B3LYP run on orthorhombic gadolinium orthoaluminate finished: theoretical electronic band gap = 7.24 eV [experiment: optical gap = 7.08 eV (host exciton energy)]
B3LYP run on cubic vanadium(II) oxide finished: theoretical electronic band gap = 3.50 eV
MS2 run on triclinic K₂Au₂SnS₄ (P-1) finished: theoretical electronic band gap = 2.07 eV [experiment: band gap = 2.75 eV (triclinic)]
HSEsol run on rutile-type manganous fluoride finished: theoretical electronic band gap = 4.64 eV [experiment: band gap = 9.0 eV (rutile)]
r²SCANh run on cubic perovskite barium zirconium oxide, using the r²SCAN-relaxed structure finished: theoretical electronic band gap = 4.56 eV [experiment: band gap = 4.8 eV (cubic perovskite, powder, UV-visible spectroscopy)]
r2SCAN run on monoclinic caesium bismuth telluride (CsBi₄Te₆) (C2/m) finished: theoretical electronic band gap = 0.60 eV [experiment: band gap = 0.1 eV (approximate value)]
optB88-vdW run on monoclinic samarium(III) oxide (remark: 4f levels left out) finished: theoretical electronic band gap = 3.81 eV [experiment: Sm2O3 (B-form, C2/m): optical gap = 5.04 eV (film, 298 K, UV absorption edge)]
BLYP run on orthorhombic ZnGeN2 (Pna21) finished: theoretical electronic band gap = 1.51 eV [experiment: band gap = 3.4 eV (direct)]
QSGW run on monoclinic NbS₂Cl₂ (C2/m), r2SCAN+rVV10 optimized structure finished: theoretical electronic band gap = 3.38 eV [experiment: band gap = 1.89 eV (single crystal, 298 K, indirect, optical absorption)]
PBEsol run on alpha-antimony(III,V) oxide finished: theoretical electronic band gap = 2.07 eV [experiment: band gap = 3.26 eV (powder, UV-vis absorption at room temperature)]
G0W0@r²SCAN run on rock-salt SrTe (Fm-3m), on the r2SCAN+rVV10 structure finished: theoretical electronic band gap = 3.27 eV [experiment: smallest direct gap = 3.6 eV (optical spectroscopy)]
LC-ωPBE run on triclinic AgPd(IO₃)₃ (P-1), using the r²SCAN-relaxed structure finished: theoretical electronic band gap = 8.89 eV